Calculated properties

At the GGA-PBE level, Pb2HfTiO6 in P4mm (remark: doubtful) shows an electron effective mass m* of 1.07 m_e.

At the r²SCAN level, an isolated sheet of TaSnTe4 (biaxial in-plane strain ε = +3%) shows a DOS within ~0.2 eV of EF of 0.394 states/eV per atom, a ΔE vs. the undeformed cell of 15.05 meV/atom and a mean in-plane 2D stress (positive = tensile) of 1.571 N/m.

At the RPBE+D3 level, SnSi2C3 in P3m1 (-3% biaxial strain in the (0001) plane) (remark: doubtful: the gap is so narrow that the bands may be crossed or inverted) shows a calculated band-gap energy of 0.02 eV.

At the GGA-PBEsol level, CoRu in Cmme (on the lattice of CoFe) shows a magnetization M of 0.88 Bohr magnetons per atom.

At the PBE+U level, GdW2BSi in Cmcm shows a heat of formation of -0.24 eV per atom.

At the GFN1-xTB (tight binding) level, InGaAlP3 in Cm (uniaxial ε_[010] = -4.5%, ε⊥ = 0) shows a ΔE vs. the undeformed cell of 19.51 meV/atom and an applied uniaxial stress (σ > 0 for tension) of -6.271 GPa.

At the vdW-DF-C09 level, antifluorite Mg2Sn shows a lowest ω_opt(Γ) (< 0 if imaginary) of 193.4 1/cm.

According to GGA-PBE, LiAg2 in Fd-3m (biaxially strained by +2% in the (001) plane) has a DOS within ~0.2 eV of EF of 0.322 states/eV per atom, a ΔE vs. the undeformed cell of 2.744 meV/atom and an average in-plane normal stress (+ tensile, − compressive) of 1.132 GPa.

According to optB86b-vdW, Ti4ZnSnN2 in P-6m2 (biaxially strained by -0.5% in the (0001) plane) has a DOS within ~0.2 eV of EF of 0.580 states/eV per atom, a ΔE vs. the undeformed cell of 0.733 meV/atom and an average in-plane normal stress (+ tensile, − compressive) of -1.372 GPa.

According to GGA-PBE, CaAgGaSb2 in P3m1 has a DOS within ~0.2 eV of EF of 0.278 states/eV per atom.

At the SevenNet-l3i5 (machine-learned potential) level, La2TiFeO6 in P4/mmm (remark: without LO-TO splitting) shows a highest phonon wavenumber at q = 0 (without LO–TO splitting) of 695 1/cm.

According to r²SCAN, antiperovskite Na3OCl (biaxially strained by -1% in the (001) plane) has a static dielectric constant ε0 of 13.7.

At the GGA-PBE level, Hf3N2O3 in Cmcm (P = 2 GPa) shows a unit-cell parameter a of 4.033 angstrom, a unit-cell parameter b of 10.50 angstrom, a c lattice constant of 10.52 angstrom, a crystallographic density Dx of 9.117 g/cm^3, an average distance from each atom to its closest neighbor of 2.086 angstrom and a shortest Hf–neighbor distance in the first coordination shell of 2.065 angstrom.

According to GGA-PBEsol, TiRuO3 in R3c (biaxially strained by -2% in the (0001) plane) has a calculated smallest direct gap of 0.219 eV.

At the SevenNet-l3i5 (machine-learned potential) level, rock-salt AgBr in Fm-3m (P = 2 GPa) shows an atomic volume of 24.0 Å^3/atom. Experimentally, AgBr (Fm-3m) at ambient pressure has a volume of 24.04 Å³/atom (diffraction).

At the PET-OMAD-S (machine-learned potential) level, CuAsSe2 in P-4m2 shows a total energy with respect to the R3m structure of -15.16 meV/atom.